Calculated properties

crystal, symmetry, method, average volume per atom [Å³/atom], experiment
RbBaSrYTi4O12, "P2/c, no. 13", HSE, 16.2, -
LaIn3Te6 (lanthanum indium telluride), "P4/ncc, no. 130", r²SCAN+rVV10, 35.8, -
Ta5Se2, P4/mnc, r²SCAN+rVV10, 19.4, -
La2GeS, "R-3m, no. 166", r²SCAN, 28.6, -
Na2W2O7 (sodium tungsten oxide), "P21/c, no. 14", r²SCAN, 13.6, Na2W2O7 (Cmce): volume = 14.36 Å³/atom (diffraction)
LiTa3O3, Pm-3m, r²SCAN, 11.2, -
Na4Mg2Sn6B9N9Se16, "P3m1, no. 156", r²SCAN+rVV10, 19.1, -
intermetallic Y5Ag2Bi, "I4/mcm, no. 140", GGA-PBEsol, 26.4, -
Ba4Zr3O8Se2, "I4/mmm, no. 139", r²SCAN, 18.0, -
Y2Pd12P7 (yttrium palladium phosphide), "P-6, no. 174", r²SCAN+rVV10, 15.3, -
CsCu2NbSe2S2, "P-4, no. 81", r²SCAN+rVV10, 30.4, -
Ta2MoO6, C2/m, r²SCAN+U, 13.3, -